Calculated properties

| Crystal | Symmetry | Case | Functional | Result | experiment |
|---|---|---|---|---|---|
| titanium trisulfide | #11 | +1.5% biaxial strain in the (001) plane | GW (G0W0 from PBE) | computed minimum direct band gap 1.047 eV | unstrained TiS3 (P21/m): optical gap = 1.0 eV (rounded literature value) |
| Al8P2As3Sb3 | #156 | +1.2% uniaxial strain along [0001] | PET-MAD-S 1.6 (machine-learned potential) | mean atomic volume 24.8 Å³ per atom | - |